We ran AM05 on NbZr (Fd3̄m) and found that its volume is 19.5 Å³/atom. We ran r2SCAN on CdAg₂GeTe₂Se₂ (C2) (-0.75% (100) biaxial strain) and found that its volume is 29.0 Å³/atom. When half-Heusler LaPtBi (F-43m) is calculated with r2SCAN, the volume is 27.8 Å³/atom. We ran r2SCAN on BiMg₄PN₆ (Cm) and found that its volume is 12.6 Å³/atom. When Al3B2P4Sb (R3m) is calculated with r2SCAN, the volume is 18.3 Å³/atom. We ran HISS on Cd₄Se₃Te (Cm) and found that its volume is 30.0 Å³/atom. When GaNb₂C MAX phase (+1.2% (112̄0) biaxial strain) is calculated with r2SCAN+D3(BJ)-ATM, the volume is 14.5 Å³/atom. We ran optPBE-vdW on SnTe (R-3m) (+0.75% biaxial strain in the (0001) plane) and found that its volume is 36.2 Å³/atom. Experimentally, unstrained SnTe (Fm-3m) has a volume of 31.45 Å³/atom (diffraction). We ran r2SCAN on Pb3SnSTe3 (R3m) (-2% uniaxial strain along [0001]) and found that its volume is 31.8 Å³/atom. We ran r2SCAN on Ni₂CuPt₆Co₃ (C2/m) and found that its volume is 13.4 Å³/atom. When MgCd3ZnTe5 (R3m) is calculated with PBEsol, the volume is 32.7 Å³/atom. When Cd₃Mg₃Se₅Te (P3m1) (uniaxial [0001] strain of -1.6%) is calculated with LDA (remark: doubtful: the cell isn't fully relaxed), the volume is 27.6 Å³/atom. When Zr4SeS (P-6m2) is calculated with PET-MAD-S 1.6 (machine-learned potential), the volume is 21.2 Å³/atom. When CuMgO₂ (Cmme) (uniaxial [010] strain of +1.5%) is calculated with r2SCAN, the volume is 9.4 Å³/atom. When Pd₅Mo (Cmmm) is calculated with PBEsol, the volume is 14.6 Å³/atom. We ran r2SCAN+D3(BJ)-ATM on In3Ga2As4Sb (R3m) (+2% biaxial strain in the (0001) plane) and found that its volume is 27.9 Å³/atom. We ran SevenNet-l3i5+D3(BJ) (machine-learned potential) on Sn₃S₂Se₄ (P3m1) (uniaxial [0001] strain of +0.5%) and found that its volume is 25.1 Å³/atom. We ran optB88-vdW on ScBN₂ (R3m) and found that its volume is 10.0 Å³/atom. We ran r2SCAN on AlB2-type HfB2 (P6/mmm) and found that its volume is 9.9 Å³/atom. As measured, HfB2 (P6/mmm) has a volume of 9.90 Å³/atom (diffraction). We ran vdW-DF2 on CuBaP (I4₁md) and found that its volume is 25.7 Å³/atom. When rhombohedral graphite (C) (R3̄m) (-1.2% (0001) biaxial strain) is calculated with rev-vdW-DF2, the volume is 8.5 Å³/atom. When unstrained C (R-3m) is measured, the volume is 8.74 Å³/atom (diffraction). When Zn₂MgO₃ (I4/mmm) (-1.6% (001) biaxial strain) is calculated with PBEsol, the volume is 9.5 Å³/atom. When Pb4SeTe3 (P4/mmm) is calculated with SevenNet-0 (machine-learned potential), the volume is 34.1 Å³/atom. When Al₃InSb₄ (P3m1) (+1% (112̄0) biaxial strain) is calculated with r2SCAN, the volume is 31.2 Å³/atom. We ran SevenNet-0 (machine-learned potential) on Sc2SnO (R-3m) and found that its volume is 17.0 Å³/atom. We ran PBEsol on Cd₂CaSr (Fm3̄m) and found that its volume is 29.2 Å³/atom. When PdSr₂ (I4/mmm) is calculated with r2SCAN-L, the volume is 34.8 Å³/atom. We ran HSE06 on In₂CrY₆N₃ (C2/m) and found that its volume is 20.9 Å³/atom. When Mg3Zn3GeO8 (C2/m) is calculated with PBEsol, the volume is 10.1 Å³/atom. We ran PBEsol on TaNb₄C₂N₃ (P6̄m2) and found that its volume is 10.9 Å³/atom. When SrTe (P63/mmc) (at 4.5 GPa) is calculated with PET-MAD-S 1.6 (machine-learned potential), the volume is 34.2 Å³/atom. When Ca2PbSe3 (P-3m1) is calculated with PET-OMAD-S (machine-learned potential), the volume is 26.5 Å³/atom.